InAl3SbAs3 (space group No. 156); TASK; hole eff. mass (directional harmonic avg.) 0.291 m_0
ZrSiO4 (space group I41/amd), +1% biaxial strain in the (110) plane; GGA-PBEsol; volume 11.0 Å^3/atom [lab value: unstrained ZrSiO4 (I41/amd): volume = 10.99 Å³/atom (diffraction)]
KNaCu2S2 (space group No. 58); HSE; calculated energy gap 1.42 eV
V2S3 (space group R-3c); GGA-PBEsol; volume 15.1 Å^3/atom
UFe2P2 (space group P4/nmm), +1.5% biaxial strain in the (001) plane; MS1; net spin moment 0.04 μB per atom
Ag6TeO6 (space group No. 148); evGW0@PBEsol; calculated energy gap 1.17 eV
Fe3CoMnNi (space group No. 99); GGA-PBEsol; unit cell dimension a 2.804 Å; c lattice constant 8.400 Å; density ρ 8.552 g/cc; mean nearest-neighbor separation 2.416 Å; shortest bond length from Mn to its first coordination sphere 2.395 Å; maximum distance from Mn to its first-shell neighbors 2.433 Å
PdNi3 (space group No. 139); GGA-PBEsol; shear sound speed (polycrystalline) 3.051 km s⁻¹; Debye characteristic temperature from elastic data 449.7 K
Al2Si2O7 (space group No. 227), in the unit cell of Sc2Si2O7; r²SCAN; CBM effective mass 0.35 m_0
Na2InBiI6 (space group No. 146), (0001) plane strained biaxially by -1%; mBEEF; calculated smallest direct gap 1.889 eV
NaAuTe2 (space group C2/m), -1% biaxial strain in the (001) plane; r²SCAN; electronic DOS in a window of about ±0.2 eV centered on the Fermi energy 0.161 states/eV per atom; average Fermi velocity 8.067 10⁵ m/s; strain energy per atom 1.034 meV atom⁻¹; average in-plane normal stress (+ tensile, − compressive) -0.481 GPa
ScInAl2N4 (space group No. 65), P = 6 GPa; DD-r²SCANH; calculated smallest direct gap 4.324 eV
HgTaNi2 (space group No. 123); HSE; formation energy from the elements -0.09 eV atom⁻¹
Nb5Bi (space group No. 65); PET-OMat-S (machine-learned potential); Hill shear modulus 49.83 GPa; E_Hill 134.9 GPa; VRH Poisson's ratio 0.354; vL (polycrystal) 4.773 km s⁻¹; shear sound speed (polycrystalline) 2.271 km s⁻¹; Debye characteristic temperature from elastic data 283.6 K
Mn3Sn (space group Fm-3m); r²SCAN (remark: not the ground state); calculated energy gap 0.00 eV [lab value: Mn3Sn (P63/mmc): band gap = 0 eV (a metal, no gap)]
MgZn3SeTe3 (space group P3m1); GGA-PBEsol; hole eff. mass (directional harmonic avg.) 0.242 m_0; Hill shear modulus 19.06 GPa; E_Hill 50.51 GPa; c11 75.06 GPa; c12 35.31 GPa
MgMn3Se2Te2 (space group P3m1), on the lattice of MgZn3Se2Te2; HSE; largest atomic spin magnetic moment 4.534 μB
Ru; DFT-LDA; volume 13.0 Å^3/atom [lab value: volume = 13.57 Å³/atom (diffraction)]
C7H5P (space group No. 7), uniaxial ε_[010] = +1%, ε⊥ = 0; r²SCAN (remark: doubtful: the cell may not be fully relaxed); hole eff. mass (directional harmonic avg.) 3.089 m_0
Sc5SiTe4 (space group No. 87), (001) plane strained biaxially by +1.5%; GGA-PBEsol; volume 24.2 Å^3/atom
IrCo6Pt (space group No. 187); MACE-MPA-0 (machine-learned potential); formation energy from the elements -0.03 eV atom⁻¹
C11H15CuCl2N2O2 (space group No. 1); evGW0@r²SCAN; calculated smallest direct gap 3.025 eV
ordered NiAl0.5In0.5 (space group No. 51); r²SCAN; calculated energy gap 0.00 eV
CaPbZn2O2S2 (space group P3m1); rev-vdW-DF2; frequency of the lowest Γ-point optical mode (negative values denote imaginary frequencies) 46.79 1/cm
MgLaLuO4 (space group No. 39); r²SCAN; formation energy from the elements -3.47 eV atom⁻¹
La2Y3LuO9 (space group No. 156), (10-10) plane strained biaxially by +1.6%; HSE06+BSE; refractive index at 589 nm including excitonic effects 2.141
MgTiAg4 (space group No. 65), uniaxially strained by -0.75% along [100]; SCAN+rVV10; electronic DOS in a window of about ±0.2 eV centered on the Fermi energy 0.413 states/eV per atom
LaRhPdSbAs (space group No. 129); PET-OMat-S (machine-learned potential); frequency of the lowest Γ-point optical mode (negative values denote imaginary frequencies) 39.85 1/cm
NpO2F2 (space group R-3m), +1% uniaxial strain along [11-20]; rVV10; volume 15.5 Å^3/atom
SnGe2SiO8 (space group No. 65); r²SCAN; formation energy from the elements -2.07 eV atom⁻¹
Sn2CrTe6 (space group No. 12); vdW-DF; net spin moment 0.28 μB per atom
Mg2ScSbO6 (space group No. 146); LAK; formation energy from the elements -2.85 eV atom⁻¹